Calculated properties

Task: estimate the DFT (LDA) result for CaBi (P6₃/mmc) ((0001)-plane biaxial strain: +0.8%).
Answer: volume 32.8 Å³/atom

Q: What does DFT (r2SCAN) give for Cd₂Al₂S₂Se₃ (P3̄m1)?
A: The calculated band gap is 1.20 eV.

Task: estimate the DFT (LDA) result for GdTi₂Mn₃ (P4/mmm) (remark: not the ground state).
Answer: net magnetic moment 1.70 μB/atom

Task: estimate the DFT-PBEsol result for PtAu2In (I-4m2).
Answer: bulk modulus 172 GPa

Q: What does SCAN give for CaCdAg₄S₄ (C2/m)?
A: The mean electron effective mass is 0.08 m_e.

Task: estimate the PET-OMAD-S (machine-learned potential) result for Sn6O (P-31m).
Answer: lowest optical phonon at the zone centre (negative if imaginary) -92.62 cm⁻¹

Q: What does r²SCAN+D3(BJ) give for Mg₈Cu₂AlZn (P422) (+1% strain along the [001] axis, no transverse cell relaxation)?
A: The density of states within about 0.4 eV of the Fermi level is 0.335 states/eV per atom.

Task: estimate the r²SCAN-L result for MoVAl₆ (P4/mmm).
Answer: volume 14.6 Å³/atom

Task: estimate the PET-OMat-S (machine-learned potential) result for ScZnIn2 (P4/mmm).
Answer: lowest optical phonon at the zone centre (negative if imaginary) 79.39 cm⁻¹

Task: estimate the PET-OMat-S (machine-learned potential) result for Sr₅CaAg₄Zn₂ (C2/m).
Answer: formation energy -0.24 eV/atom

Q: What does HSE06+D3 give for AsSI (P21/m) (on the lattice of AsSBr)?
A: The mean distance to the nearest neighbour is 2.485 Å and the mean distance from the I site to its 3 nearest neighbours is 2.988 Å.

Task: estimate the PET-OMat-S (machine-learned potential) result for Ti₄NiAu (P4/mmm).
Answer: elastic constant C44 80.89 GPa, Poisson's ratio (Hill average) 0.319, longitudinal speed of sound in a polycrystal 5.161 km/s, transverse speed of sound in a polycrystal 2.660 km/s and elastic Debye temperature 352.5 K

Task: estimate the PET-OMat-S (machine-learned potential) result for InPbSb₂ (R3̄m).
Answer: formation energy 0.04 eV/atom

Q: What does DFT-PBEsol give for Hf₃ZrC₄ (P6̄m2)?
A: The formation energy is -0.81 eV/atom.

Task: estimate the DFT-PBEsol result for Li2O (Fm-3m).
Answer: lattice constant a 4.586 Å, density 2.058 g/cm³, mean distance to the nearest neighbour 1.986 Å, shortest distance from O to its first shell of neighbours 1.986 Å and longest distance from O to its first shell of neighbours 1.986 Å
In experiments on Li2O (Fm-3m), a = 4.63 Å (cF12) and the density is 2.013 g/cm³ (CaF2 type).

Task: estimate the hybrid DFT (HSE06) result for W₂CoPt (Pmm2).
Answer: volume 14.0 Å³/atom

Task: estimate the DFT-PBEsol result for La₂In₃Ge (Pmm2).
Answer: Drude plasma energy (mean over directions) 3.253 eV and resistivity times mean free path, ρλ (mean over directions) 22.68 10⁻¹⁶ Ω m²

Task: estimate the r²SCAN+rVV10 result for SiGeTe₂I₂ (P1̄).
Answer: hole mass (harmonic mean over directions) 0.345 m_e and energy of mixing from SiTeI and GeTeI in the C2/m structure -0.295 meV/atom

Task: estimate the r²SCAN+D3(BJ) result for Sb₂Se₂Te (R3̄m) (under an applied pressure of 1.5 GPa).
Answer: change in volume -3.748 %

Q: What does MS-B86bl give for B19 TiAu martensite?
A: The net magnetic moment is 0.54 μB/atom.

Q: What does hybrid DFT (HSE06) give for ScMo₂B₆ (P6/mmm)?
A: The calculated band gap is 0.00 eV.

Q: What does DFT (r2SCAN) give for CaLaAl2Si2 (P-3m1)?
A: The resistivity times mean free path, ρλ (along c) is 30.75 10⁻¹⁶ Ω m².

Task: estimate the hybrid DFT (HSE06) result for Cs3Ag2Cl (P4/mmm).
Answer: calculated band gap 0.34 eV

Q: What does MACE-MPA-0 (machine-learned potential) give for In₃GaN₄ (P4̄m2)?
A: The volume is 14.9 Å³/atom.

Task: estimate the PET-OMAD-S (machine-learned potential) result for TiSiC₂ (P3m1) (remark: without LO-TO splitting).
Answer: highest zone-center phonon frequency 727 cm-1

Task: estimate the DFT (r2SCAN) result for Ge₂SSe (I4₁/amd) (under an applied pressure of 2 GPa).
Answer: lowest optical phonon at the zone centre (negative if imaginary) -129.7 cm⁻¹

Task: estimate the PET-OMAD-S (machine-learned potential) result for cubic gallium antimonide (under an applied pressure of 4 GPa) (remark: without LO-TO splitting).
Answer: highest zone-center phonon frequency 235 cm-1
In the lab, GaSb (F-43m) shows a highest zone-centre phonon of 226 cm⁻¹ (by Raman scattering, on a bulk sample).

Task: estimate the DFT (LDA) result for ZnNbF₆ (P312) (under an applied pressure of 5 GPa).
Answer: volume 11.2 Å³/atom

Task: estimate the DFT-PBEsol result for Sc₅YN₆ (P2/m).
Answer: volume 11.7 Å³/atom

Q: What does DFT-PBEsol give for CaZnP (C2/m) (+3% uniaxial strain along [010])?
A: The energy relative to the unstrained cell is 3.862 meV/atom and the uniaxial stress, positive in tension is 1.937 GPa.

Q: What does DFT (r2SCAN) give for BaPdSiGe₂ (I4mm) ((100)-plane biaxial strain: +2%)?
A: The lattice constant c is 10.40 Å, the density is 6.438 g/cm³, the mean distance to the nearest neighbour is 2.727 Å, the shortest distance from Ge to its first shell of neighbours is 2.541 Å, the longest distance from Ge to its first shell of neighbours is 2.718 Å and the strain normal to the (100) plane is -1.908 %.

Q: What does r²SCAN+D3(BJ) give for MgAgI₃ (R3̄) (remark: without LO-TO splitting)?
A: The highest zone-center phonon frequency is 234 cm-1.